Computed values

MACE-MPA-0 (machine-learned potential) gives Nb2TaVGe2 (Immm, No. 71) a mean atomic volume of 16.4 A^3/atom. MACE-MPA-0 (machine-learned potential) gives YSn3 (I4/mmm, No. 139) a bulk modulus K of 53 GPa. PET-OMat-S (machine-learned potential) gives VTl2F4 (I4/mmm, No. 139) a lowest optical phonon frequency at Γ (imaginary shown as negative) of 32.79 cm-1. WC predicts that Na2TiWN4 (I-4) has a formation energy from the elements of -1.08 eV atom⁻¹. rev-vdW-DF2 gives C11H8BrN3O (P-1, No. 2) (3 GPa) (remark: doubtful) an effective mass of electrons of 2.47 m₀. PBEsol gives Rh2Co (Cm) (spins 120° spiral) an average nearest-neighbor distance of 2.550 Å. MS-PBEl gives Cu3BrI2 (Imm2, No. 44) an effective mass of electrons of 0.17 m₀. EAM (force field) gives MoPd7 (P-6m2, No. 187) an elastic stiffness c44 of 29.24 GPa, a ν_H of 0.390, a polycrystalline longitudinal elastic wave velocity v_l of 4.435 km/s, an isotropic aggregate V_S of 1.883 km/s and a Θ_D (elastic) of 255.8 K. r2SCAN+D3(BJ) predicts that C14H12N2O4 (P-1) has a mean atomic volume of 9.2 A^3/atom. Measurements on it find a volume of 9.71 Å³/atom (173 K, diffraction). r2SCAN gives beta-NiZn (Pm-3m) a ρ of 8.910 g/cm³, an average nearest-neighbor distance of 2.467 Å, an a of 2.849 Å and a mean Zn-site bond distance (CN = 8) of 2.467 Å. When it is measured, a = 2.91 Å (CsCl type). vdW-DF-cx predicts that Hf4Se7Te (P3m1, No. 156) ((0001) in-plane biaxial strain of -3%) has an electronic density of states near the Fermi level (within about 0.4 eV) of 0.179 states/eV per atom. r2SCAN gives Ba2CoAgN2 (Pmmm, No. 47) a ρ of 6.316 g/cm³, an average nearest-neighbor distance of 2.221 Å, an a of 3.622 Å, a b-axis length of 4.247 Å, a unit-cell parameter c of 8.023 Å and a mean Ag-site bond distance (CN = 2) of 2.124 Å. PET-OMat-S (machine-learned potential) gives MnTiCu (P4/nmm) a formation energy from the elements of 0.00 eV atom⁻¹. HSE06+D3(BJ) predicts that ZrTeS2 (Pm, No. 6) ((001) in-plane biaxial strain of +2%) has a calculated minimum direct energy gap of 0.975 eV. HSE06 predicts that PdSnSe4 (C2/m, No. 12) (P-1 symmetry prior to optimization) has a calculated VBM–CBM gap of 0.37 eV. HSE06 predicts that ThSe2 (P4/nmm, No. 129) (remark: doubtful) has a calculated minimum direct energy gap of 0.786 eV.